Simulation summary

* Zr2Ni intermetallic (I4/mcm), under 2 GPa: EAM (force field) cell volume per atom 17.5 Å³/atom; vs experimental value: Zr2Ni (I4/mcm) at ambient pressure: volume = 18.32 Å³/atom (diffraction)
* ZrNBr (zirconium nitride bromide), sheet, -2% in-plane biaxial strain: hybrid DFT (HSE06) calculated bandgap 2.69 eV
* H4CoO2BrCl (Cm), spins ferromagnetic: DFT-PBE lattice constant b 8.443 angstrom, c lattice constant 3.694 angstrom, ρ_calc 2.691 g/cm³, mean distance to the closest neighbouring atom 1.386 angstrom, angle between the a and c axes of the conventional cell 113.5 degrees
* ZB gallium monoarsenide, uniaxial strain ε = +4.5% along [110]: bond-order (force field) lowest Γ-point phonon frequency excluding acoustic modes (imaginary reported as negative) 297.1 cm⁻¹